Computed values

Al, biaxial ε_∥ = +1.6%, (111) plane | EAM (force field) | volume: 16.9 Å³/atom; vs measured: unstrained Al (Fm-3m): volume = 16.60 Å³/atom (diffraction)
hexagonal HfB2 | DFT (PBEsol) | volume: 9.8 Å³/atom; vs measured: volume = 9.90 Å³/atom (diffraction)
HfTi2CN2 (space group No. 107) | SevenNet-l3i5 (machine-learned potential) | volume: 10.7 Å³/atom
BN (space group P-6m2), started as P-6m2 | rVV10 | volume: 9.0 Å³/atom; vs measured: BN (F-43m): volume = 5.91 Å³/atom (diffraction)
LaScAs2 (space group P4/mmm) | PET-OMAD-S (machine-learned potential) | volume: 24.9 Å³/atom
rock-salt ScSb | DFT (r2SCAN) | volume: 25.5 Å³/atom; vs measured: volume = 25.05 Å³/atom (diffraction)
B3 ZnO, -3% [111] uniaxial strain | PBEsol+D3(BJ) | volume: 11.5 Å³/atom; vs measured: unstrained ZnO (P63mc): volume = 11.90 Å³/atom (293 K, diffraction)
SrAlSiH (space group P3m1) | PET-OMAD-S (machine-learned potential) | volume: 18.4 Å³/atom